Simulation summary

Task: estimate the HSEsol result for V2AlC MAX phase in P63/mmc.
Answer: isotropic shear modulus 147 GPa, isotropic Young's modulus 356 GPa, isotropic Poisson's ratio 0.210, elastic constant C11 384 GPa, elastic constant C12 94.7 GPa and elastic constant C13 130 GPa
When V2AlC (P63/mmc) is measured, the shear modulus is 116 GPa (polycrystal, ultrasonic speeds of sound), the Young's modulus is 235 GPa and the Poisson's ratio is 0.2 (211 MAX phase).

Q: What does PBEsol, Reuss's bound, as under hydrostatic pressure give for hcp Zn in P63/mmc?
A: The bulk modulus is 77 GPa.
In experiments on it, the bulk modulus is 69.4 GPa.

Q: What does r2SCAN+D3 give for Ba2GdInTe5 in Cmc21?
A: The spin moment of Gd is 7.02 μB.

Q: What does LAK give for BaIn2O4 in P21/c?
A: The lattice constant a is 10.530 Å, the lattice constant b is 5.905 Å, the lattice constant c is 14.628 Å and the cell angle β is 110.00 degrees.

Task: estimate the rVV10 result for tetragonal Na3SbS4 in P-421c (remark: without LO-TO splitting).
Answer: highest zone-center phonon frequency 363 cm⁻¹

Q: What does HSE06 give for T′-Nd2CuO4 in I4/mmm (structure relaxed with r2SCAN+rVV10) (remark: on the structure from r²SCAN+rVV10, of the electrons alone, at long wavelengths)?
A: The refractive index is 2.17 and the birefringence is 0.265.

Task: estimate the r2SCAN+D3 result for TiRh in P4/mmm.
Answer: volume 14.5 Å³ per atom
In the lab, it shows a volume of 14.60 Å³/atom (diffraction).

Q: What does rev-vdW-DF2 give for MgCu2-type CeAl2?
A: The isotropic shear modulus is 48.6 GPa, the isotropic Young's modulus is 120 GPa, the isotropic Poisson's ratio is 0.231, the elastic constant C11 is 158 GPa, the elastic constant C12 is 31.8 GPa and the elastic constant C13 is 31.8 GPa.
When it is measured, the Poisson's ratio is 0.168.

Q: What does PBE+D3 give for CsCdInTe3 in C2/c?
A: The volume is 40.1 Å³ per atom.
As measured, it has a volume of 39.58 Å³/atom (293 K, diffraction).

Task: estimate the r2SCAN+rVV10 result for chalcopyrite CuFeS2 (remark: with PBEsol+U's ε∞).
Answer: highest phonon at Γ with LO-TO splitting 390 cm⁻¹

Q: What does PBEsol-1/2 give for Ag2In2GeSe6 in Cc (structure relaxed with r2SCAN+rVV10)?
A: The calculated band gap is 1.57 eV.
Experimentally, Ag2In2GeSe6 (Cc) has a band gap of 1.62 eV (100 K, optical absorption edge).

Task: estimate the vdW-DF3-opt2 result for Ta5Ge3 in I4/mcm.
Answer: volume 16.5 Å³ per atom